Simulation summary

* WO<sub>2</sub>F<sub>2</sub> (Cmcm, #63): r2SCAN+rVV10 (remark: doubtful: two programs disagree under rev-vdW-DF2) mean nearest-neighbour distance 1.810 angstrom
* PdNiGe2 (P21/m): HISS calculated E<sub>gap</sub> 0.00 eV
* Cu<sub>2</sub>SrAsF<sub>8</sub> (P-1, #2): PBEsol calculated E<sub>gap</sub> 0.00 eV
* Bi<sub>2</sub>FeCaO<sub>6</sub> (R3, #146): r2SCAN enthalpy of formation -1.67 eV per atom
* AlW8 (I4/mmm): PBEsol electronic density of states near the Fermi level (within about 0.2 eV) 0.531 states/eV per atom
* FeHf<sub>3</sub> (Cmcm, #63), +1% biaxial strain parallel to (001): PBEsol+DMFT long-time d-shell moment in the paramagnet (maximum over sites) 0.243 Bohr magnetons, largest instantaneous d-shell magnetic moment 1.746 Bohr magnetons, ratio of the quasiparticle effective mass to the band mass 1.117
* Ni<sub>3</sub>MnSe<sub>2</sub>S<sub>2</sub> (Cmm2, #35): MS1 electronic density of states near the Fermi level (within about 0.2 eV) 0.582 states/eV per atom
* Bi<sub>2</sub>Sb<sub>2</sub>S<sub>3</sub>Te<sub>3</sub> (P2/m, #10): HSE06+D3(BJ) calculated smallest direct gap 0.393 eV
* PdBaS<sub>2</sub>O (Cmcm, #63): r2SCAN enthalpy of formation -1.20 eV per atom
* TaSTe (F-43m, #216), lattice fixed to that of HfSTe: PET-OMat-S (machine-learned potential) G<sub>VRH</sub> 9.91 GPa, aggregate Young's modulus Y (VRH) 26.29 GPa, elastic tensor component C<sub>11</sub> 40.06 GPa, elastic tensor component C<sub>12</sub> 17.90 GPa, elastic tensor component C<sub>44</sub> 9.20 GPa, Poisson's ratio (Hill) 0.327
* PbCsH (P2<sub>1</sub>/m, #11): r2SCAN directionally averaged hole effective mass (harmonic mean) 1.542 m_0, G<sub>VRH</sub> 4.91 GPa, aggregate Young's modulus Y (VRH) 12.81 GPa, Poisson's ratio (Hill) 0.305, polycrystalline P-wave velocity 1.826 km/s
* NiFe<sub>7</sub> (I4/mmm, #139): r2SCAN enthalpy of formation -0.05 eV per atom
* Cd2Al2S4Se (P-3m1): PET-OMat-S+D3(BJ) (machine-learned potential) enthalpy of formation -0.84 eV per atom
* Cs<sub>2</sub>H<sub>2</sub>SSe (P-1, #2), P-1 site ordering, fraction of unlike pairs = 100%: HSE06 (remark: doubtful: it includes the strain energy of another functional's geometry) ΔE relative to the P1 configuration -1.229 meV/atom
* Sb<sub>2</sub>AsTe (R-3m, #166): r2SCAN density ρ 6.687 g/cm³, mean nearest-neighbour distance 2.976 angstrom, unit-cell edge length a 4.230 angstrom, unit-cell parameter c 21.45 angstrom, average nearest-neighbor distance at the 6-coordinate Sb site 3.030 angstrom
* TiB (Pnma), +1.5% uniaxial strain along [100]: BEEF-vdW V/N 10.7 Å^3/atom [experiment: unstrained TiB (Pnma): volume = 10.67 Å³/atom (diffraction)]